Calculated properties

| Formula | Space group | Case | Functional | Remark | Result | experimental value |
|---|---|---|---|---|---|---|
| wurtzite BP | P63mc | -3.6% uniaxial strain along [0001] | QSGW | - | computed Eg^dir 3.748 eV | BP (F-43m): smallest direct gap 4.25 eV (film, photo- and electroreflectance) |
| Sn3NO4F3 | R3 | at 10 GPa | HISS | without LO-TO splitting | highest Γ-point phonon frequency 1521 cm⁻¹ | - |